Calculated properties

NiLi$_{7}$ in Fm$\bar{3}$m, no. 225 | HSE06 (remark: doubtful: a missing or small moment may come from starting with too little spin, or none) | density of states within about 0.2 eV of the Fermi energy: 0.360 states/eV per atom
BePbSn$_{2}$Te$_{4}$ in P2/m, no. 10 | mBEEF | density of states within about 0.2 eV of the Fermi energy: 0.098 states/eV per atom
Fe3Si in Fm-3m | LAK | density of states within about 0.2 eV of the Fermi energy: 0.815 states/eV per atom | average Fermi velocity: 3.572 10⁵ m/s | spin polarization near the Fermi level: -60.09 % | highest spin moment of any atom: 2.753 Bohr magnetons [measured: ordered moment = 2.23 μB (DO3, for Fe, D site, 8 nearest Fe neighbours, neutron diffraction)]
Hf$_{2}$AlO in P6$_{3}$/mmc, no. 194, in the Ti$_{2}$AlO lattice | LDA | density of states within about 0.2 eV of the Fermi energy: 0.436 states/eV per atom
AuGeAs$_{2}$ in C2/m, no. 12, under biaxial strain of +3% in the (100) plane | LDA | density of states within about 0.2 eV of the Fermi energy: 0.314 states/eV per atom | average Fermi velocity: 8.898 10⁵ m/s
delafossite PdCoO$_{2}$, +1% [0001] uniaxial strain | r2SCAN | density of states within about 0.2 eV of the Fermi energy: 0.128 states/eV per atom | unscreened plasma energy averaged over polarisation directions: 3.699 eV | basal-plane Drude plasma energy ħω_p: 4.527 eV | ⟨ρλ⟩ (orientational average): 23.32 10⁻¹⁶ Ω m² | resistivity–mean free path product in the basal plane: 15.57 10⁻¹⁶ Ω m² | ΔE vs. the undeformed cell: 1.602 meV/atom [measured: PdCoO2 (R-3m): plasma energy = 0.285 eV (along c, at room temperature, from a fit to reflectance spectra, on a single crystal), plasma energy = 4.13 eV (in the basal plane, at 295 K, from the optical conductivity, on a single crystal)]
Sn2GePb5 in R3m | TM | density of states within about 0.2 eV of the Fermi energy: 0.251 states/eV per atom
GdTeSe$_{2}$O in P4/nmm, no. 129 | PBEsol | density of states within about 0.2 eV of the Fermi energy: 0.140 states/eV per atom | spin polarization near the Fermi level: 0.42 % | highest spin moment of any atom: 6.855 Bohr magnetons
Ti$_{6}$C in P$\bar{3}$1m, no. 162 | r2SCAN+rVV10 | density of states within about 0.2 eV of the Fermi energy: 0.730 states/eV per atom
Fe2Pt in Cmmm | WC | density of states within about 0.2 eV of the Fermi energy: 0.966 states/eV per atom | spin polarization near the Fermi level: -55.86 % | highest spin moment of any atom: 2.737 Bohr magnetons
GeP in P$\bar{6}$m2, no. 187 | rev-vdW-DF2 | density of states within about 0.2 eV of the Fermi energy: 0.430 states/eV per atom | average Fermi velocity: 10.69 10⁵ m/s | relative energy E$_{rel}$ (reference: P$\bar{3}$m1 structure): 245.3 meV/atom
ordered Ti$_{0.75}$Zr$_{0.25}$Ru in Pmmm, no. 47, in the Ti$_{3}$NbRu$_{4}$ lattice | r2SCAN | density of states within about 0.2 eV of the Fermi energy: 0.254 states/eV per atom